First-principles data

Compound  Symmetry  System  Theory  Result  experimental value
hexagonal Na2LiAuTe2  P-6m2, hexagonal  -  r2SCAN+rVV10  cell volume per atom 25 Å³/atom  -
monoclinic tritin tetroxide (Sn3O4)  C2/m, monoclinic  -  r2SCAN+rVV10  frequency of the lowest Γ-point optical mode 82 cm-1; frequency of the highest optical mode at the Γ point (LO–TO splitting included) 713 cm-1  -
cubic Na2Sn2O3  I213, cubic  compare: mixture  RPBE against the same mixture  energy above the competing-phase mixture (RPBE) 62 meV per atom  -
tetragonal LaRuGe3  I4mm, tetragonal  -  DFT-PBEsol  total magnetic moment per atom 0.0 μB per atom  -
orthorhombic lead(II) iodide (PbI2)  Pmma, orthorhombic  -  hybrid DFT (HSE06)  calculated minimum vertical gap between the valence and conduction bands 1.14 eV  PbI2 (hexagonal, P-3m1): band gap = 2.3 eV (300 K, direct)
cubic FeOs  Pm-3m, cubic  -  DFT (r2SCAN)  cell volume per atom 13 Å³/atom  -
rhombohedral sodium yttrium sulfide (NaYS2)  R-3m, rhombohedral  -  hybrid DFT (HSE06)  calculated E_gap 3.2 eV  NaYS2 (R-3m): optical gap = 4.01 eV (at room temperature, from photoluminescence excitation spectra, on an Eu-doped single crystal)
cubic Pr3Sc2Ga3O12  Ia-3d, cubic  -  r2SCAN, of the electrons alone, at long wavelengths  n 2.000; Δn 0.000  -